compound  space group  system  method  remark  result  measured
monoclinic benzene (C6H6)  P21/c  at 0.5 GPa  mBEEF  -  calculated band gap 4.65 eV  -
Co3Si  Pmmn  -  r2SCAN meta-GGA  -  formation energy -0.19 eV per atom  -
ordered Mg0.375Hg0.125Zn0.5Te  No. 156  -  r2SCAN meta-GGA  -  volume 31.4 Å³ per atom  -
Sn2SeO5  No. 114  -  SevenNet-0 (machine-learned potential)  -  shear modulus (Hill average) 9.29 GPa; Young's modulus (Hill average) 23.08 GPa; elastic constant C11 18.33 GPa; elastic constant C12 8.37 GPa; elastic constant C13 12.19 GPa; elastic constant C33 47.10 GPa  -
BaAu2HfS4  No. 23  -  PET-OMAD-S (machine-learned potential)  -  volume 24.6 Å³ per atom  -
carbon diselenide  No. 62  -  HSE06+D3  -  calculated band gap 3.22 eV  -
Zr8Co2N  C2/m  +2.4% uniaxial strain along [010], other dimensions held  DFT (PBEsol)  doubtful: the average over energy may be far from the value at the Fermi level itself, and can even change the other way  density of states within about 0.4 eV of the Fermi level 0.962 states/eV per atom  -
ordered YSc0.5Ga0.5N2  No. 119  -  r2SCAN meta-GGA  -  calculated smallest direct gap 1.073 eV  -
rubidium hexachlorostannate(IV)  No. 225  on the lattice of K2SnCl6  DFT (PBEsol)  -  calculated band gap 2.35 eV  unstrained Rb2SnCl6 (Fm-3m): optical gap = 4.42 eV (powder, diffuse reflectance)
TiFe6Ge4Si2  P6/mmm  -  HSE12s  doubtful: this method may have relaxed the cell to another structure than the given one  volume 14.5 Å³ per atom  -
Cd2AlNS2  No. 36  on the lattice of Zn2AlNS2  DFT (PBEsol)  -  mean electron effective mass 0.24 electron masses  -
CdMg5S6  No. 156  -  HSE06 hybrid DFT  -  elastic constant C33 101.7 GPa; elastic constant C44 17.96 GPa; Poisson's ratio (Hill average) 0.345; longitudinal speed of sound in a polycrystal 5.852 km/s; transverse speed of sound in a polycrystal 2.845 km/s; elastic Debye temperature 334.2 K  -
ordered VReS0.5Te3.5  No. 156  -  r2SCAN meta-GGA  -  net magnetic moment 0.32 μB per atom  -
BaTa2As2O11  R-3m  -  SevenNet-l3i5 (machine-learned potential)  -  formation energy -2.23 eV per atom  -
magnesium dicarbide  No. 136  -0.8% biaxial strain in the (001) plane  r2SCAN meta-GGA  -  onset of strong absorption (10 per μm) 5.004 eV; reflectance at 589 nm 13.47 %; refractive index at 589 nm 2.160; extinction coefficient at 589 nm 0.000; refractive index at 193 nm 2.963; extinction coefficient at 193 nm 1.851  -
Y2ScZn6Al6  No. 69  -  DFT (PBEsol)  -  density 4.911 g/cm³; mean distance to the nearest neighbour 2.561 Å; lattice constant a 5.660 Å; lattice constant b 10.93 Å; lattice constant c 16.98 Å; mean distance from the Sc site to its 16 nearest neighbours 3.215 Å  -
CuNi5Al2  No. 139  -  DFT (PBEsol)  -  volume 11.0 Å³ per atom  -
C14H24Si2  No. 12  -  r2SCAN+D3(BJ)-ATM+SOC  doubtful  mean electron effective mass 2.41 electron masses  -
TaIr3  No. 166  -  DFT (PBEsol)  -  volume 14.6 Å³ per atom  TaIr3 (Pm-3m): volume = 14.67 Å³/atom (diffraction)
IrCo3  No. 44  +1.6% biaxial strain in the (001) plane, other dimensions held  HSE06 hybrid DFT  -  calculated band gap 0.00 eV  -
Cs2PoI6  No. 225  +3% biaxial strain in the (110) plane  DFT (PBEsol)  -  volume 46.6 Å³ per atom  unstrained Cs2PoI6 (Fm-3m): volume = 45.52 Å³/atom (diffraction)
Pt4Rh  No. 87  -  SevenNet-l3i5 (machine-learned potential)  -  elastic constant C44 87.20 GPa; Poisson's ratio (Hill average) 0.379; longitudinal speed of sound in a polycrystal 4.115 km/s; transverse speed of sound in a polycrystal 1.818 km/s; elastic Debye temperature 245.5 K  -
hcp Fe  P63/mmc  +2.4% shear strain between [11-20] and [1-100]  r2SCAN meta-GGA  -  mean distance to the nearest neighbour 2.378 Å; shortest distance from Fe to its first shell of neighbours 2.378 Å; longest distance from Fe to its first shell of neighbours 2.459 Å  -
Ti2C  P-3m1  -  PET-MAD-S 1.6 (machine-learned potential)  -  elastic constant C11 315.3 GPa; elastic constant C12 88.86 GPa; elastic constant C13 50.32 GPa; elastic constant C33 284.2 GPa; elastic constant C44 -23.83 GPa  -
LaCrSi  P4/nmm  -  DFT-LDA  doubtful: the run may have ended in a false, metastable or unconverged electronic or spin state  net magnetic moment 0.00 μB per atom  -
Ba2MgS2Br2  No. 139  +3.6% biaxial strain in the (001) plane, other dimensions held  r2SCANh  -  calculated band gap 3.71 eV  -
molybdenum(IV) selenide  No. 187  at 1 GPa  DD-RSH-CAM  -  onset of strong absorption (10 per μm) 2.161 eV; reflectance at 589 nm 39.20 %; refractive index at 589 nm 4.321; extinction coefficient at 589 nm 0.337; refractive index at 193 nm 1.865; extinction coefficient at 193 nm 2.457  MoSe2 (2H, P63/mmc) at ambient pressure: refractive index = 3.26 (at 400 nm, Kramers-Kronig reflectivity)
antimony(III) sulfide  No. 11  -  SOGGA  -  elastic Debye temperature 219.1 K  Sb2S3 (orthorhombic, Pnma): Debye temperature = 310 K
Ti3VMoN5  No. 160  -  MACE-MPA-0 (machine-learned potential)  -  lowest optical phonon at the zone centre (negative if imaginary) 95.04 cm⁻¹  -
ZrPtSi  No. 62  +3.6% uniaxial strain along [100], other dimensions held  optPBE-vdW  -  energy relative to the unstrained cell 16.75 meV/atom; uniaxial stress, positive in tension 8.463 GPa  -
PdGeS2Se  C2/m  +1.5% biaxial strain in the (010) plane  r2SCAN+rVV10  -  volume 23.0 Å³ per atom  -
Mo3Sb  Pm-3n  +2% biaxial strain in the (001) plane  r2SCAN meta-GGA  -  density of states within about 0.2 eV of the Fermi level 0.683 states/eV per atom; energy relative to the unstrained cell 17.30 meV/atom; mean in-plane stress, positive in tension 8.251 GPa  -